Calculated properties

PET-MAD-S 1.6 (machine-learned potential) gives ZnGeSn2P4 (I-4) (remark: without LO-TO splitting) a highest-frequency Γ mode without LO–TO splitting of 320 cm⁻¹.

DFT (PBEsol) gives δ-tungsten mononitride (P-6m2, #187) (biaxially strained by -0.75% in the (0001) plane) a lowest zone-centre optic mode frequency (negative when imaginary) of 482.1 cm⁻¹.

MACE-MPA-0 (machine-learned potential) gives Ta₂LiNaS₆ (R3, #146) a lowest zone-centre optic mode frequency (negative when imaginary) of 61.70 cm⁻¹.

DFT (r2SCAN) gives ReW₂Ta (F-43m, #216) a volume per atom of 16.1 Å^3/atom.

GFN1-xTB (tight binding) gives Al₇GaAs₈ (P-4m2, #115) (biaxially strained by +3% in the (001) plane) a volume per atom of 22.4 Å^3/atom.

MS2 predicts that a two-dimensional structure of titanium tribromide (remark: doubtful: the run may have ended in a false, metastable or unconverged electronic or spin state) has a work function of 5.22 eV.

DFT (PBE) predicts that PbSi₃CGe₃ (R3m, #160) has a density of states within about 0.2 eV of the Fermi energy of 0.270 states/eV per atom.

DFT-LDA predicts that MnBr2 (C2/m) (at 3 GPa) has a largest local magnetic moment (spin contribution) of 4.652 μ_B. Measurements on MnBr2 (CdI2 type, P-3m1) at ambient pressure find an ordered moment of 5 μB (for Mn).

DFT (r2SCAN) predicts that bismuth antimonate (Cmmm, #65) (pressurized to 12 GPa) has a lowest zone-centre optic mode frequency (negative when imaginary) of -82.58 cm⁻¹.

DFT (PBE) predicts that baddeleyite (zirconium dioxide) (biaxially strained by -0.5% in the (010) plane) (remark: doubtful) has a hole effective mass (harmonic mean over directions) of 2.598 m₀.

DFT (PBE) gives Co₉NbTa₂ (P4/mmm, #123) (remark: without LO-TO splitting) a highest-frequency Γ mode without LO–TO splitting of 263 cm⁻¹.

DFT (PBE) predicts that NiPdCoMn (Pmm2, #25) (+4.5% (001) biaxial strain, out-of-plane dimension fixed) has a density of states within about 0.2 eV of the Fermi energy of 0.737 states/eV per atom, a ⟨v_F⟩ of 3.221 10⁵ m/s, a spin polarization near the Fermi level of -53.79 % and a largest local magnetic moment (spin contribution) of 3.947 μ_B.

rSCAN gives a sheet of MgPbO2 a calculated minimum direct energy gap of 3.611 eV.

DFT-LDA predicts that BiFeO3 (R3c) has an a-axis length of 5.379 Å, a c-axis length of 13.06 Å, a ρ_calc of 9.523 g/cm3, an average distance from each atom to its closest neighbor of 2.001 Å, a smallest first-neighbour distance of oxygen of 1.910 Å and a longest center-to-vertex distance in the O coordination polyhedron of 1.941 Å. As measured, it has a = 5.564, c = 13.835 Å (296 K, diffraction) and a density of 8.33 g/cm³ (rhombohedral R3c, powder, X-ray density, XRD Rietveld).

DFT-LDA predicts that WCoSr₂S₆ (Fm-3m, #225) (pressurized to 4 GPa) (remark: doubtful) has a density of states within about 0.2 eV of the Fermi energy of 0.583 states/eV per atom and a spin polarization near the Fermi level of -18.40 %.

GW (G0W0 from PBE) gives rutile TiO2 (P42/mnm) a calculated minimum direct energy gap of 3.114 eV. Experimentally, it has a smallest direct gap of 3.2 eV (rutile).

DFT (PBE) gives LaYAl2O6 (Imm2) an a-axis length of 5.343 Å, a unit-cell parameter b of 7.555 Å, a c-axis length of 5.360 Å, a ρ_calc of 5.799 g/cm3 and an average distance from each atom to its closest neighbor of 1.999 Å.

DFT (PBEsol) gives V₂TiHfO₈ (P2, #3) (pressurized to 3 GPa) a volume per atom of 11.4 Å^3/atom.

PET-OMat-S (machine-learned potential) gives Pb₂GeSi₅ (Cmm2, #35) a volume per atom of 25.5 Å^3/atom.

DFT (PBE) predicts that beta-GaAlO3 (C2/m) has a smallest first-neighbour distance of aluminum of 1.873 Å and a longest center-to-vertex distance in the Al coordination polyhedron of 2.031 Å.

SevenNet-l3i5 (machine-learned potential) predicts that Al₄P₃As (R3m, #160) (-3% uniaxial deformation along [1-100]) has a strain energy of 6.464 meV per atom and a uniaxial tensile stress (negative in compression) of -3.189 GPa.

DFT (PBE) predicts that sodium orthostannate (P-1, #2) (-1% uniaxial deformation along [001]) has a calculated energy band gap of 2.10 eV.

DFT (PBE) gives Si₄CGe₃ (Pm, #6) a volume per atom of 18.9 Å^3/atom.

PET-OMAD-S (machine-learned potential) gives W₂NbCN₂ (P-6m2, #187) (+2.4% uniaxial deformation along [0001]) a strain energy of 10.54 meV per atom and a uniaxial tensile stress (negative in compression) of 13.41 GPa.